Calculated properties

ZrNi2Si2 (Fmmm, orthorhombic) | PET-OMat-S (machine-learned potential) | atomic volume: 14 A^3/atom; vs observed: ZrNi2Si2 (I4/mmm): volume = 13.61 Å³/atom (diffraction)
Pd3Te3Se (Cm, monoclinic) | r²SCAN | atomic volume: 23 A^3/atom